Compound	Space group	Case	Method	Remark	Result	lab value
Sb2O3	P-421c	-	HSE06	-	computed lowest direct bandgap 3.337 eV; orientationally averaged effective hole mass (harmonic average) 2.003 m_e	Sb2O3 (Pccn): band gap 3.32 eV (powder, UV-Vis diffuse reflectance)
monoclinic Zn4SiGe3O12	Cm	biaxially strained by +3% in the (010) plane, cell otherwise fixed	HSE06	-	computed lowest direct bandgap 4.854 eV; ΔE vs. the undeformed cell 2.919 meV atom⁻¹; average in-plane normal stress (+ tensile, − compressive) 1.405 GPa	-
Sb2AsS2	C2/m	+2.25% biaxial strain in the (001) plane	rVV10	doubtful: the gap is so narrow that the bands may be crossed or inverted	computed lowest direct bandgap 0.114 eV	-
rhombohedral CsRbO8BrCl	R3m	-	GGA-PBEsol	-	median ħω of optical transitions 10.72 eV	-
Cs2AuP	Cmcm	-	SG4	without LO-TO splitting	highest optical phonon frequency at Γ 303 1/cm	-
MnPd2Ni	P4/mmm	-	r2SCAN+rVV10	not the ground state	V/N 13.8 Å3/atom	-
trigonal zirconium dioxide	P3121	-	AM05+U	doubtful	orientationally averaged effective hole mass (harmonic average) 2.199 m_e	-
cubic Cd3MgO	Pm-3m	-	HSEsol+SOC	-	computed bandgap 0.00 eV	-
tetragonal Ti2Bi	I4/mmm	-	TM	-	DOS within ~0.2 eV of EF 1.173 states/eV per atom	-
tetragonal UPd2Si2	I4/mmm	under biaxial strain of +1.2% in the (001) plane	HSE06	-	magnetic moment per atom 0.00 μB per atom	-
trigonal Bi2CN2O2	P-3m1	under biaxial strain of -2.4% in the (10-10) plane	PET-OMat-S (machine-learned potential)	-	V/N 15.6 Å3/atom	-
monoclinic Cs2H2Te	C2/c	under biaxial strain of +1% in the (010) plane	r2SCAN+rVV10	-	me* 0.58 m_e	-
triclinic Cd2SiGeP3Sb	P1	-	HSE06	-	computed bandgap 1.39 eV	-
rhombohedral BaCoZnAl	R3m	-	r²SCAN	-	V/N 22.8 Å3/atom	-
KBiZr2O6	R3	-	GGA-PBEsol	-	V/N 14.1 Å3/atom	-
trigonal barium titanium selenide	P3m1	strained +4.5% in shear between [0001] and [11-20]	GGA-PBEsol	-	mean distance to the closest neighbouring atom 2.677 Å; shortest center-to-vertex distance in the Ba coordination polyhedron 3.094 Å; distance from Ba to its farthest first-shell neighbor 3.380 Å	-
orthorhombic indium(III) antimonide	Cmcm	external pressure of 2 GPa	HSE06	-	computed bandgap 0.00 eV	InSb (zincblende, F-43m) at ambient pressure: band gap 0.18 eV (298 K)
orthorhombic TiMo5NiPt	Pmm2	-	r2SCAN+rVV10	doubtful: it includes the strain energy of another functional's geometry	formation energy per atom -0.12 eV per atom	-
orthorhombic BaAuGa2	Cmcm	-	PET-OMAD-S (machine-learned potential)	-	V/N 23.8 Å3/atom	-
triclinic Se2S	P1	under biaxial strain of -3.6% in the (001) plane	LDA	-	orientationally averaged effective hole mass (harmonic average) 0.957 m_e	-
tetragonal FeAgO4	I-4	under biaxial strain of +1.6% in the (100) plane	r²SCAN	-	length of lattice vector c 4.612 Å; crystal density 4.364 g/cc; mean distance to the closest neighbouring atom 1.716 Å	-
AlPSSe3	P1	-	HISS+SOC	-	computed bandgap 2.99 eV	-
Mn2Co4GeSb	P4/mmm	-	GGA-PBEsol	-	magnetic moment per atom 1.37 μB per atom	-
orthorhombic ScBN2	Pmma	-	MACE-MPA-0 (machine-learned potential)	doubtful: it includes the strain energy of another functional's geometry	formation energy per atom -0.91 eV per atom	-